Calculations on omega-phase Ti with PET-OMAD-S (machine-learned potential) yield an atomic volume of 16.5 A^3/atom. Experimentally, Ti (P63/mmc) has a volume of 17.66 Å³/atom (diffraction). With LAK, we obtain for rhombohedral ordered Ga0.8Al0.2P in R3m ([11-20], [1-100] shear strain component = +4.5%) an effective mass of electrons of 0.41 m_e. Calculations on orthorhombic ordered In0.5Ga0.5N in Pmn2_1 (uniaxial strain ∥ [010]: -1%) with HSE06@PBE yield a calculated smallest direct gap of 1.315 eV. In the lab, In0.5Ga0.5N (alloy, wurtzite, P63mc) shows a band gap of 1.75 eV (film, 295 K, optical absorption). Calculations on tetragonal Y2MnNiPb2 in P-4m2 with PET-OMat-S (machine-learned potential) yield a bulk elastic modulus of 69 GPa. Calculations on orthorhombic BiAlO3 in Pmm2 with WC (remark: doubtful) yield a DOS within ~0.2 eV of EF of 0.248 states/eV per atom. Calculations on HfWC2 in R-3m with DFT-PBE yield a cell parameter a of 3.174 Å, a c of 15.61 Å, a volumetric mass density of 14.14 g/cm^3 and a mean nearest-neighbour distance of 2.229 Å. Calculations on monoclinic ordered Ge0.3125Si0.6875 in Pm ((001)-plane biaxial strain: +0.5%) with DFT-PBE yield a calculated band gap of 0.49 eV. With DFT-PBEsol, we obtain for calcite-type VBO3 (+1% equibiaxial strain in (0001), other strain components zero) a DOS within ~0.2 eV of EF of 0.420 states/eV per atom, a spin polarization near the Fermi level of 100 %, a largest on-site spin moment of 1.910 μB, an E(ε) − E(0) of 3.150 meV/atom and an average in-plane stress (σxx + σyy)/2 (tensile > 0) of 5.531 GPa. Calculations on tetragonal KInSe2 in I-42d ((001)-plane biaxial strain: +1%) with DFT-PBE yield an effective mass of electrons of 0.27 m_e. With MEAM (force field), we obtain for MnCoNi6 in Pmm2 (remark: without LO-TO splitting) an ω_max(Γ) of 296 1/cm. Calculations on orthorhombic ordered NbAs0.5P0.5 in Imm2 with DFT-PBEsol yield a calculated band gap of 0.00 eV. Calculations on tetragonal HfVO4 in P-4m2 with PBEsol+U yield a largest on-site spin moment of 1.083 μB. Calculations on tetragonal HfSnSi2O8 in I-4 with SevenNet-0 (machine-learned potential) yield a Voigt–Reuss–Hill shear modulus of 85.91 GPa, a Young's modulus E in the Hill approximation of 227.0 GPa, an elastic modulus C11 of 399.6 GPa, an elastic modulus C12 of 173.9 GPa, an elastic modulus C13 of 138.6 GPa and an elastic modulus C33 of 258.4 GPa. With PET-MAD-S 1.6 (machine-learned potential), we obtain for tetragonal HfAuGe in I4/mmm a minimum optical phonon frequency ω_min at the Γ point (imaginary modes negative) of 31.94 1/cm. With DFT-r2SCAN, we obtain for tetragonal NaMn2InTe4 in I-42m (uniaxial strain ∥ [110]: +4.5%) a largest on-site spin moment of 4.340 μB. With DFT-PBE, we obtain for Pb3ZrTi2O9 in P-3m1 a bulk elastic modulus of 118 GPa. With DFT-PBE, we obtain for rhombohedral MoSn3S8 in R-3m ((0001)-plane biaxial strain: +2.4%) an atomic volume of 24.9 A^3/atom. Calculations on Sr2FeBiO6 in P4/mmm with LAK yield a net magnetization of 0.46 μB per atom. Calculations on cubic NaI in Fm-3m ((110)-plane biaxial strain: +0.8%) with DFT (LDA) yield an E(ε) − E(0) of 0.477 meV/atom and an average in-plane stress (σxx + σyy)/2 (tensile > 0) of 0.299 GPa. Calculations on wurtzite ZnSe in P6_3mc ((10-10)-plane biaxial strain: -2.4%) with PET-OMAD-S (machine-learned potential) yield a minimum optical phonon frequency ω_min at the Γ point (imaginary modes negative) of 47.60 1/cm. With DFT-PBEsol, we obtain for h-WO3 in P6/mmm an atomic volume of 15.0 A^3/atom. Measurements on it find a volume of 14.99 Å³/atom (diffraction). Calculations on tetragonal MoPd2NiGe2 in P-4m2 ((100)-plane biaxial strain: -1.6%) with DFT-r2SCAN yield an average in-plane stress (σxx + σyy)/2 (tensile > 0) of -2.041 GPa. With HSE06@PBE, we obtain for ilmenite NaSbO3 in R-3 ((0001)-plane biaxial strain: -1.2%) a calculated band gap of 4.50 eV. In the lab, unstrained NaSbO3 (ilmenite, R-3) shows a band gap of 3.6 eV. With DFT-PBE, we obtain for SrNi2Ge2 in I4/mmm (+3% uniaxial strain along [001], other dimensions held) a DOS within ~0.2 eV of EF of 0.638 states/eV per atom, an E(ε) − E(0) of 3.841 meV/atom and a uniaxial stress (+ tensile, − compressive) of 2.263 GPa.